{"formula": "TaNbO5", "sg": "No. 10", "xc": "DFT-r2SCAN", "remark": "doubtful", "lattice constant a [Å]": 5.606, "lattice constant c [Å]": 12.10}
{"formula": "ScVGe2O7", "sg": "Cmme", "xc": "PBE+U", "lattice constant a [Å]": 7.584, "lattice constant b [Å]": 13.21, "lattice constant c [Å]": 4.778}
{"formula": "Ti2Mo2C3", "sg": "No. 160", "xc": "DFT-PBEsol", "lattice constant a [Å]": 3.017, "lattice constant c [Å]": 29.69, "density [g/cm³]": 6.890, "mean distance to the nearest neighbour [Å]": 2.111, "shortest distance from Mo to its first shell of neighbours [Å]": 2.135, "longest distance from Mo to its first shell of neighbours [Å]": 2.207}
{"formula": "TiVO4", "sg": "Cmmm", "case": "-0.8% biaxial strain in the (100) plane", "xc": "DFT-PBEsol", "lattice constant a [Å]": 6.459, "lattice constant b [Å]": 6.449, "lattice constant c [Å]": 2.852, "density [g/cm³]": 4.552, "mean distance to the nearest neighbour [Å]": 1.911, "shortest distance from V to its first shell of neighbours [Å]": 1.896}
{"formula": "Cd2CuTi", "sg": "No. 123", "case": "at a pressure of 16 GPa", "xc": "DFT-PBEsol", "lattice constant a [Å]": 3.913, "lattice constant c [Å]": 3.966, "mean distance to the nearest neighbour [Å]": 2.767, "mean distance from the Cd site to its 12 nearest neighbours [Å]": 2.779}
{"formula": "Tb2Fe9Ni3As7", "sg": "P-6", "xc": "DFT-PBE", "lattice constant a [Å]": 9.399, "lattice constant c [Å]": 3.769}
{"formula": "TiNbN2", "sg": "No. 12", "case": "uniaxial strain ∥ [100]: +0.8%", "xc": "DFT (LDA)", "lattice constant a [Å]": 15.77, "lattice constant b [Å]": 3.006, "lattice constant c [Å]": 5.234, "density [g/cm³]": 7.180, "mean distance to the nearest neighbour [Å]": 2.120, "shortest distance from Ti to its first shell of neighbours [Å]": 2.087}
{"formula": "famatinite Cu3SbS4", "sg": "No. 121", "xc": "DFT-PBEsol", "lattice constant a [Å]": 5.343, "lattice constant c [Å]": 10.65, "density [g/cm³]": 4.814, "mean distance to the nearest neighbour [Å]": 2.289, "experiment": "a = 5.384, c = 10.762 Å (tetragonal famatinite, ceramic, 300 K, powder XRD), density = 4.687 g/cm³ (famatinite, 299 K, X-ray density)"}
{"formula": "RuAl2Co", "sg": "Fm-3m", "case": "at 10 GPa", "xc": "DFT-PBEsol", "lattice constant a [Å]": 5.726, "density [g/cm³]": 7.571, "mean distance to the nearest neighbour [Å]": 2.479, "shortest distance from Al to its first shell of neighbours [Å]": 2.479, "longest distance from Al to its first shell of neighbours [Å]": 2.479, "change in volume [%]": -4.400}
{"formula": "TmEuNi8B2", "sg": "No. 191", "xc": "PBE+U", "lattice constant a [Å]": 5.015, "lattice constant c [Å]": 6.898}
{"formula": "TiVSi4", "sg": "Amm2", "case": "+2.4% biaxial strain in the (001) plane", "xc": "DFT-PBEsol", "lattice constant a [Å]": 3.637, "lattice constant b [Å]": 3.537, "lattice constant c [Å]": 12.79, "density [g/cm³]": 4.261, "mean distance to the nearest neighbour [Å]": 2.510, "shortest distance from Ti to its first shell of neighbours [Å]": 2.594}
{"formula": "ordered CsPbCl1.5Br1.5", "sg": "No. 115", "xc": "DFT-PBEsol", "lattice constant a [Å]": 5.748, "lattice constant c [Å]": 11.52, "density [g/cm³]": 4.478, "mean distance to the nearest neighbour [Å]": 3.087, "shortest distance from Cl to its first shell of neighbours [Å]": 2.793, "longest distance from Cl to its first shell of neighbours [Å]": 2.875}
{"formula": "baddeleyite-type TaNO", "xc": "DFT-PBE", "lattice constant a [Å]": 5.008, "lattice constant b [Å]": 5.066, "lattice constant c [Å]": 5.226, "density [g/cm³]": 10.72, "mean distance to the nearest neighbour [Å]": 2.036, "β of the conventional cell [°]": 99.71, "experiment": "a = 4.968, b = 5.037, c = 5.185 Å (powder, on the paper's own axes)"}
{"formula": "ferroelectric lithium niobate", "sg": "No. 161", "case": "uniaxial strain ∥ [11-20]: +2%", "xc": "DFT-PBEsol", "lattice constant a [Å]": 5.143, "lattice constant c [Å]": 13.75, "density [g/cm³]": 4.621, "mean distance to the nearest neighbour [Å]": 1.919, "shortest distance from Nb to its first shell of neighbours [Å]": 1.876, "longest distance from Nb to its first shell of neighbours [Å]": 2.137, "experiment": "unstrained LiNbO3 (R3c): density = 4.64 g/cm³ (298 K); unstrained LiNbO3 (hexagonal, R3c): a = 5.147, c = 13.862 Å"}
{"formula": "Mg2CoTa2O8", "sg": "C2/c", "xc": "PBE+U", "lattice constant a [Å]": 19.05, "lattice constant b [Å]": 5.997, "lattice constant c [Å]": 5.195, "β of the conventional cell [°]": 90.20}
{"formula": "LaOCl (lanthanum oxychloride)", "sg": "No. 129", "xc": "DFT (LDA)", "lattice constant a [Å]": 4.034, "lattice constant c [Å]": 6.763, "density [g/cm³]": 5.744, "mean distance to the nearest neighbour [Å]": 2.585, "experiment": "a = 4.119, c = 6.883 Å (298 K), density = 5.41 g/cm³"}
{"formula": "TiWO5", "sg": "No. 38", "xc": "DFT-PBEsol", "lattice constant a [Å]": 3.760, "lattice constant b [Å]": 3.801, "lattice constant c [Å]": 12.67, "density [g/cm³]": 5.715, "mean distance to the nearest neighbour [Å]": 1.883, "shortest distance from W to its first shell of neighbours [Å]": 1.815}
{"formula": "V6Co8Ni8Ge7", "sg": "No. 225", "xc": "DFT-PBE", "lattice constant a [Å]": 11.24}
{"formula": "ordered InSe0.5S0.5", "sg": "No. 160", "case": "under biaxial strain of -0.75% in the (0001) plane", "xc": "PBE+D3(BJ)", "lattice constant a [Å]": 3.930, "lattice constant c [Å]": 24.68, "density [g/cm³]": 5.142, "mean distance to the nearest neighbour [Å]": 2.591, "shortest distance from In to its first shell of neighbours [Å]": 2.548, "longest distance from In to its first shell of neighbours [Å]": 2.792}
{"formula": "ordered Sn0.5GeSi1.5N4", "sg": "No. 5", "case": "under biaxial strain of -2.4% in the (001) plane", "xc": "DFT-r2SCAN", "lattice constant a [Å]": 9.251, "lattice constant b [Å]": 6.625, "lattice constant c [Å]": 6.589, "density [g/cm³]": 5.143, "mean distance to the nearest neighbour [Å]": 1.751, "shortest distance from Sn to its first shell of neighbours [Å]": 1.957}
{"formula": "SrTiN2", "sg": "P-6m2", "xc": "DFT-PBE", "lattice constant a [Å]": 3.958, "lattice constant c [Å]": 4.713, "density [g/cm³]": 4.246, "mean distance to the nearest neighbour [Å]": 2.285}
{"formula": "AgCu4In", "sg": "No. 187", "xc": "DFT-PBEsol", "lattice constant a [Å]": 4.333, "lattice constant c [Å]": 5.185, "density [g/cm³]": 9.392, "mean distance to the nearest neighbour [Å]": 2.519}
{"formula": "La4PbSb2", "sg": "I-42d", "case": "+2.4% biaxial strain in the (001) plane", "xc": "DFT-PBE", "lattice constant a [Å]": 10.01, "lattice constant c [Å]": 9.639, "density [g/cm³]": 6.921, "mean distance to the nearest neighbour [Å]": 3.243, "shortest distance from La to its first shell of neighbours [Å]": 3.224, "longest distance from La to its first shell of neighbours [Å]": 3.906}
{"formula": "SmYO2F2", "sg": "R3m", "xc": "DFT-PBEsol", "lattice constant a [Å]": 3.822, "lattice constant c [Å]": 19.06, "density [g/cm³]": 6.391, "mean distance to the nearest neighbour [Å]": 2.314}